DFT results

K2W2O7 (P21/c) was studied in r²SCAN, where its ε$_s$ equals 17.
Within GGA-PBEsol, marcasite-type iron diphosphide is found to have an ε$_s$ of 37.
In experiments on BaSi2O5 (Pnma), the static permittivity is 6.7 (polycrystal, 92% dense, Hakki-Coleman resonator). barium disilicate (#62) was studied in r²SCAN, where its ε$_s$ equals 8.
Within r²SCAN, sodium lanthanum sulfide (#166) is found to have an ε$_s$ of 14.
Within r²SCAN, Ga$_2$AlSb$_3$ (#44) is found to have an ε$_s$ of 15.
Within HSE06, delafossite copper scandium oxide (#166) is found to have an ε$_s$ of 11.
Within r²SCAN, CsAl(SeO4)2 (P-3) is found to have an ε$_s$ of 6.
Li$_2$YIO$_6$ (#148) was studied in r²SCAN, where its ε$_s$ equals 13.